{"compound": "Nb5Si3(100) surface", "space_group": "I4/mcm", "method": "DFT (r2SCAN)", "surface energy [J/m2]": 2.66}
{"compound": "Ga6Mg5(131) surface", "space_group": "Cmmm", "method": "DFT (r2SCAN)", "surface energy [J/m2]": 0.75}
{"compound": "Zn2MgSe3", "space_group": "Cmc21", "system": "temperature: 300", "method": "r2SCAN+rVV10", "lattice thermal conductivity along c at 300 K by the Boltzmann equation in r2SCAN [W/(m K)]": 12.82, "lab value": "Zn2MgSe3 (alloy, P63mc): thermal conductivity 2.287 W/(m K) (295 K, photopyroelectric calorimetry)"}
{"compound": "AlLa2Te", "space_group": "Cmcm", "method": "r2SCAN+rVV10", "volume [Å³/atom]": 32.1}
{"compound": "Rh7Nb3", "space_group": "Cmmm", "system": "spin-orbit: if heavy", "method": "DFT (r2SCAN)", "phonon-limited resistivity at 300 K along the best direction [μΩ cm]": 13.27, "ratio of the highest to the lowest resistivity by direction": 3.09, "phonon-limited resistivity at 77 K by Ziman's formula in r2SCAN, with any correction for spin-orbit coupling [μΩ cm]": 2.64, "rise of the phonon-limited resistivity with temperature at 300 K in r2SCAN, with any correction for spin-orbit coupling [% per K]": 0.368, "Drude lifetime of the electrons at 300 K in r2SCAN, with any correction for spin-orbit coupling [fs]": 14.7, "plasma energy in r2SCAN, with any correction for spin-orbit coupling [eV]": 4.15}
{"compound": "CuLuAsO", "space_group": "P4/nmm", "method": "DFT (r2SCAN)", "magnetic moment [μB/atom]": 0.00}
{"compound": "Cu3TmS3", "space_group": "R-3", "method": "hybrid DFT (HSE06)", "electronic permittivity": 7.26, "lowest optical vibration at Γ [cm⁻¹]": 75, "highest vibration at Γ, with the longitudinal shift [cm⁻¹]": 330}
{"compound": "Sm3Ge2Si2", "space_group": "Immm", "method": "r2SCAN, from the Fermi surface", "mean plasma frequency [eV]": 3.11}
{"compound": "Sn2Mg6Ge", "space_group": "P-3m1", "method": "DFT (r2SCAN)", "volume [Å³/atom]": 24.3}
{"compound": "Zn2MgO3", "space_group": "Cmc21", "method": "DD-r2SCANH with spin-orbit coupling", "calculated band gap [eV]": 4.70, "lab value": "Zn2MgO3 (alloy, P63mc): band gap 3.99 eV (film, optical transmission)"}
{"compound": "CoFe4Ge", "space_group": "P4/mmm", "method": "DFT (PBEsol)", "formation energy [eV/atom]": -0.03}
{"compound": "Bi3Te2Se2", "space_group": "C2/m", "method": "HSE06, intrinsic part, bands filled at 300 K", "spin Hall conductivity in HSE06 [ħ/e S/cm]": 84, "spin Hall conductivity in HSE06 with the spin along its own flow [ħ/e S/cm]": 38}
{"compound": "Ag3Hf", "space_group": "P4/mmm", "method": "r2SCAN+D4", "ratio of the second-greatest to the greatest of the three principal plasma energies": 1, "share of sunlight that a flat surface absorbs [%]": 29}
{"compound": "YCrTeO6", "space_group": "P-31c", "method": "hybrid DFT (HSE06)", "calculated band gap [eV]": 4.48}
{"compound": "InS", "space_group": "P63/mmc", "method": "optB86b-vdW", "density [g/cm³]": 4.58, "energy above competing phases [meV/atom]": 19, "lab value": "InS (orthorhombic, Pnnm): density 5.2 g/cm³ (298 K)"}
{"compound": "Fe3Ge", "space_group": "Pm-3m", "system": "double counting: fixed, bands: r2scan, kelvin: 600, wavelength: 5000", "method": "r2SCAN+DMFT at 600 K with a fixed double counting, paramagnetic, from the conductivity under 0.5 eV", "plasma energy of the conductivity under 0.5 eV by DMFT [eV]": 4.31}